Q: What does r2SCAN give for Hg1 Pt3 (space group Pm-3m) (-0.8% (111) biaxial strain)?
A: The V/N is 16.4 A^3/atom.

Q: What does PET-OMat-S (machine-learned potential) give for Hg1 Se1 Te1 Zn1 (space group R3m)?
A: The V/N is 30.1 A^3/atom.

Task: estimate the PBE result for Al2 Cu1 Ni1 (space group P4/mmm) (+1% (001) biaxial strain).
Answer: V/N 12.8 A^3/atom

Q: What does PBEsol give for Ca1 K1 O6 Ta1 Zr1 (space group F-43m)?
A: The V/N is 13.3 A^3/atom.

Task: estimate the LDA result for NiSe (space group R3m).
Answer: V/N 14.9 A^3/atom
As measured, NiSe (P63/mmc) has a volume of 15.55 Å³/atom (diffraction).

Q: What does PBE give for S1 Se1 Te1 Zn3 (space group P3m1)?
A: The V/N is 24.2 A^3/atom.

Q: What does PET-MAD-S 1.6 (machine-learned potential) give for C2 Ge2 Pb1 Zr3 (space group Cmm2)?
A: The V/N is 21.9 A^3/atom.

Task: estimate the Stillinger-Weber (force field) result for Cd4 Se1 Te3 (space group R3m) (under 2 GPa pressure).
Answer: V/N 31.0 A^3/atom

Q: What does PET-OMat-S (machine-learned potential) give for Au1 Ce4 Cu2 Pd1 (space group Pmmm)?
A: The V/N is 21.4 A^3/atom.

Task: estimate the PBE result for Al2 Cu1 Ir1 Sc4 (space group R-3m) (+1% (0001) biaxial strain).
Answer: V/N 18.5 A^3/atom

Q: What does Stillinger-Weber (force field) give for Cd1 Hg1 Se1 Te1 (space group I-4m2)?
A: The V/N is 30.8 A^3/atom.

Task: estimate the LDA result for CdI2-type NiTe2 (-1.5% (10-10) biaxial strain).
Answer: V/N 21.4 A^3/atom
Measurements on unstrained NiTe2 (P-3m1) find a volume of 22.94 Å³/atom (diffraction).

Task: estimate the PBEsol result for Au1 La4 Li1 O8 (space group Cmmm) (+3% [001] uniaxial strain).
Answer: V/N 14.7 A^3/atom
Experimentally, unstrained Au1 La4 Li1 O8 (Cmmm) has a volume of 14.80 Å³/atom (diffraction).

Task: estimate the PET-OMAD-S+D3(BJ) (machine-learned potential) result for O5 S1 Ti1 (space group Pnma).
Answer: V/N 13.5 A^3/atom
In experiments on it, the volume is 12.95 Å³/atom (298 K, diffraction).

Q: What does PET-MAD-S 1.6 (machine-learned potential) give for In1 Nb1 O4 (space group P-4m2)?
A: The V/N is 11.3 A^3/atom.
In experiments on In1 Nb1 O4 (P2/c), the volume is 11.96 Å³/atom (diffraction).

Q: What does SCAN give for Al2 N1 P1 (space group P3m1)?
A: The V/N is 14.9 A^3/atom.

Task: estimate the PBEsol result for TiTa3 (space group R-3m).
Answer: V/N 17.4 A^3/atom

Q: What does PBE give for Cl2 La1 Lu1 S2 (space group R3m) (under 6 GPa pressure)?
A: The V/N is 22.9 A^3/atom.

Q: What does PBE give for In2 S3 (space group R-3c) (+2% (10-10) biaxial strain)?
A: The V/N is 23.4 A^3/atom.
When unstrained In2 S3 (R-3c) is measured, the volume is 21.83 Å³/atom (diffraction).

Task: estimate the PBE+D3(BJ) result for In4 S2 Se1 Te1 (space group P3m1) (+3% (0001) biaxial strain).
Answer: V/N 30.2 A^3/atom

Task: estimate the AM05 result for Al3 Cu1 Pt1 (space group P3m1).
Answer: V/N 15.3 A^3/atom

Q: What does SevenNet-0 (machine-learned potential) give for B1 P2 Sc1 (space group Amm2)?
A: The V/N is 15.6 A^3/atom.

Q: What does PET-OMat-S (machine-learned potential) give for Ti4Co7Ge6 (space group Im-3m) (at 3 GPa)?
A: The V/N is 13.0 A^3/atom.

Q: What does SevenNet-l3i5 (machine-learned potential) give for Ga2 Pd3 Sn2 (space group Cm)?
A: The V/N is 19.4 A^3/atom.